Computed values

Compound, Symmetry, System, measured, Functional, Remark, Result
Sr4In3Al, #25, under +1.2% shear between [100] and [001], -, MACE-MPA-0 (machine-learned potential), -, elastic strain energy 0.160 meV atom⁻¹; shear stress σs 0.124 GPa
Zr2TiCrS8, #164, -, -, PBEsol+DMFT, -, computed Eg 0.00 eV
Pd6Cu2B, #225, +3% (001) biaxial strain, -, MACE-MPA-0 (machine-learned potential), -, elastic strain energy 10.06 meV atom⁻¹; average of the two in-plane principal stresses (tension taken as positive) 3.364 GPa
LaZnAl, #186, -, -, hybrid DFT (HSE06), doubtful: it includes the strain energy of another functional's geometry, E_f -0.50 eV atom⁻¹
L21 MnCo2Ge, -, +1.6% (001) biaxial strain, "unstrained MnCo2Ge (Fm-3m): ordered moment 3.25 μB (for Mn, XMCD)", TASK, "doubtful: the run may have ended in a false, metastable or unconverged electronic or spin state", DOS within ~0.2 eV of EF 0.487 states/eV per atom; Fermi velocity averaged over the Fermi surface 4.326 10⁵ m/s; spin polarization near the Fermi level -3.26 %; largest local magnetic moment (spin contribution) 3.533 μB
MnFe2B4, #71, -, -, DFT (PBEsol), -, B0 282 GPa
PoBiBr, #156, -, -, rev-vdW-DF2, -, Voigt–Reuss–Hill shear modulus 13.18 GPa; Young's modulus E in the Hill approximation 33.63 GPa; elastic stiffness coefficient c11 50.72 GPa; elastic stiffness coefficient c12 15.26 GPa; elastic stiffness coefficient c13 16.54 GPa
VPtSe3Te, #6, -, -, rev-vdW-DF2, -, E_f -0.46 eV atom⁻¹
TiLi, #129, -, -, DFT (PBEsol), -, density 2.531 g/cm³; average nearest-neighbor distance 2.756 Å; lattice constant a 2.791 Å; lattice parameter c 9.230 Å; mean bond length between the Li site and its 12 nearest neighbours 3.029 Å
PbO2, I4/m, -, -, DFT (PBEsol), -, "computed direct gap Eg,dir 0.530 eV"
Ga7P4Sb3, #160, -0.75% (11-20) biaxial strain, -, PET-OMat-S (machine-learned potential), -, elastic strain energy 1.080 meV atom⁻¹; average of the two in-plane principal stresses (tension taken as positive) -0.941 GPa
Bi-IV, Cmce, -3% uniaxial strain along [010], -, DFT (PBEsol), doubtful, elastic strain energy 4.274 meV atom⁻¹
B6P3AsSb2, #156, -, -, MACE-MPA-0 (machine-learned potential), -, Voigt–Reuss–Hill shear modulus 61.80 GPa; Young's modulus E in the Hill approximation 162.5 GPa; elastic stiffness coefficient c11 218.4 GPa; elastic stiffness coefficient c12 93.41 GPa; elastic stiffness coefficient c13 100.8 GPa; elastic stiffness coefficient c33 305.2 GPa
Mn2Co4SiGe, #123, -, -, MS0, -, DOS within ~0.2 eV of EF 0.315 states/eV per atom; spin polarization near the Fermi level 99.99 %; largest local magnetic moment (spin contribution) 3.181 μB
Ti3GeO, Cmcm, -, -, SevenNet-l3i5 (machine-learned potential), -, volume 13.3 Å^3/atom
Pt8Li, #139, at the lattice parameters of Pt8Cu, -, DFT (PBEsol), -, elastic stiffness coefficient c33 336.8 GPa; elastic stiffness coefficient c44 121.3 GPa; isotropic Poisson ratio (VRH) 0.324; polycrystalline P-wave velocity 4.372 km/s; transverse wave speed cT in a polycrystalline solid 2.231 km/s; ΘD (elastic) 304.1 K
WCu3, Fm-3m, -, -, DFT (r2SCAN), -, lattice constant a 5.863 Å; density 12.34 g/cm³; average nearest-neighbor distance 2.539 Å; shortest Cu–neighbor distance in the first coordination shell 2.539 Å; distance from copper to the furthest atom in its first coordination sphere 2.539 Å
Y2CuAgSe4, #6, +1.2% (001) biaxial strain, -, MACE-MPA-0 (machine-learned potential), -, elastic strain energy 2.172 meV atom⁻¹; average of the two in-plane principal stresses (tension taken as positive) 1.119 GPa
Mg4SSe3, #25, -, -, r2SCAN+rVV10, -, me* 0.24 m_e
Zn2SSe, #8, uniaxial strain ∥ [100]: +0.5%, -, DFT (r2SCAN), -, me* 0.16 m_e
Ga5Al3As8, R3m, -0.5% uniaxial strain along [11-20], -, DFT (PBEsol), -, harmonic mean of the directional hole effective masses 0.136 m_e; elastic strain energy 0.220 meV atom⁻¹; axial stress under uniaxial loading (tensile positive) -0.555 GPa
ruthenium tetraphosphide (RuP4), #20, -, -, DFT (r2SCAN), -, E_f -0.49 eV atom⁻¹
CaMnPH, #186, -, -, DFT (PBEsol), not the ground state, E_f -0.50 eV atom⁻¹
NiAs-type aluminum arsenide, -, -, -, TPSS, -, DOS within ~0.2 eV of EF 0.206 states/eV per atom; Fermi velocity averaged over the Fermi surface 6.328 10⁵ m/s